Computed values

Task: estimate the r2SCAN result for Ag7Sb (space group Pmmn).
Answer: computed band gap Eg 0.00 eV

Task: estimate the PBE result for an YScCu2(110) slab (space group Fm-3m).
Answer: work function Φ 3.30 eV

Q: What does PBEsol interface line-up with HSE06 oxide band edges give for TiN on 2.61 nm HfO2 and 0.4 nm SiO2, oxygen plane with 2 N, contact plane with 4 Ir?
A: The EWF is 4.71 eV.

Q: What does r2SCAN give for RaNiSi (space group P4/nmm)?
A: The volume is 28.6 Å³ per atom.

Experiment gives NiCu2Zn (P4/mmm) a volume of 12.01 Å³/atom (diffraction).
Q: What does PBE give for NiCu2Zn (space group P4/mmm)?
A: The volume is 12.0 Å³ per atom.

Q: What does r2SCAN (on a learned potential's structures, which DFT didn't relax again where its forces were small, with any size correction from that potential's own relaxations) give for LiCl·H2O (space group Cmcm)?
A: The migration barrier Em for 3D Li diffusion by the vacancy mechanism is 0.19 eV.

Q: What does r2SCAN+rVV10 give for a Lu2HgS4(111) slab (space group Fd-3m)?
A: The surface energy is 0.82 J/m^2.

Q: What does our DFT code (PBE) give for Au3Ni/Os(0001) at +0.5% strain, 400 °C?
A: The εd is -3.82 eV, the energy of the most favorable exchange with the second layer is 1.25 eV, the adsorption energy of CO is -1.18 eV, the metal–CO stretching wavenumber at the top site is 462 cm-1 and the ν(C–O) of atop CO is 2036 cm-1.

Q: What does PBEsol give for Rh5AuGa4 (space group P4/mmm)?
A: The ΔEf is -0.57 eV atom⁻¹.

Task: estimate the HSE06 with PBE spin-orbit shift and PBE potential alignment result for Ga2In2AsSb3 on +0%-strained InAs (cation first) (remark: positive if it keeps its carrier in the second material).
Answer: valence-band offset ΔEv -0.544 eV and conduction band edge discontinuity at the interface 0.398 eV

Task: estimate the DFT code (LDA, rigid bands) result for the H/Ge1Si1/H slab (ε = +1%, electron sheet density ns = 6×10¹² cm⁻²).
Answer: electric-field-induced change in Eg 9 meV, Vg 1.18 V and capacitance-equivalent thickness (CET) 2.07 nm

Q: What does our DFT code (r2SCAN) give for the diamond C(111) surface with 2/3 ML H and 1/3 ML NH2 at a strain of +3%?
A: The ionization potential (IP) is 3.55 eV and the electron affinity (EA) is -0.642 eV.

Q: What does r2SCAN+rVV10 give for ThPt2Ge2 (space group I4/mmm)?
A: The ΔEf is -0.88 eV atom⁻¹.

Q: What does r2SCAN give for HfNi2Si2 (space group I4/mmm)?
A: The density is 8.76 g/cm3, the energy relative to the most stable decomposition products is -8 meV per atom, the cohesive energy (E_coh) is 5.78 eV atom⁻¹ and the density of states at the Fermi energy is 0.47 per eV per atom.

Task: estimate the HSE06 result for thallium metaphosphate (TlPO3) (space group P21/c).
Answer: computed smallest valence-to-conduction band separation at the same k-point 5.27 eV

Experiment gives Os (P63/mmc) a work function of 4.83 eV (vacuum thermionic emission).
Task: estimate the r2SCAN result for the (10-11) surface of Os (space group P63/mmc).
Answer: work function Φ 5.29 eV

Task: estimate the rev-vdW-DF2 result for Sr2HgBr6 (space group R-3).
Answer: density 4.65 g/cm3 and energy relative to the most stable decomposition products 61 meV per atom

Q: What does r2SCAN give for K2Cd2O3 (space group P21/c)?
A: The ΔEf is -1.29 eV atom⁻¹.

Task: estimate the r2SCAN+rVV10 result for Ti2Rh (space group I4/mmm).
Answer: ΔEf -0.66 eV atom⁻¹

Task: estimate the DFT code (r2SCAN) result for SnS–SnSe alloy (10% SnSe) doped with Ag to 10^18.55 cm⁻³, grown at 400 °C, anion share 1 and a hydrogen partial pressure of 10^−1.5 bar, with a post-growth anneal at 400 °C (remark: hydrogen from H2 or its compound with the anion, whichever gives it the lower chemical potential).
Answer: log₁₀ of the free-hole density nh in cm⁻³ 19.79, log₁₀ of the charge carried by compensating defects in e per cm³ 13.04, log10 of the solid solubility limit in atoms/cm³ 19.38 and chemical-potential supersaturation -0.119 eV

Q: What does VASP (PBE-D3) give for SiO2 in the laumontite (LAU) framework at 1 bar and 235 K (Kr alone)?
A: The activation barrier for diffusion in the crystal is 6.94 RT and the log10 of the Henry's law constant in mmol/(g bar) is 2.15.

Q: What does r2SCAN give for lead bromide (PbBr2) (space group P-3m1)?
A: The electronic contribution to the dielectric constant from r2SCAN is 4.51.

Q: What does VASP (PBE, half hole) give for the Si–S–Si(O)(O) dimer capped with HO (left) and NH2 (right) at +0.5% applied strain?
A: The O 1s XPS peak shift is -0.81 eV and the right-atom Si 2p core level shift is 3.60 eV.

Task: estimate the RPBE result for a Pt4PbP6(001) slab (space group C2/c).
Answer: C adsorption energy (RPBE) 3.06 eV, DFT-RPBE CH3 adsorption energy -0.21 eV and RPBE adsorption energy of C relative to that of CH3 3.27 eV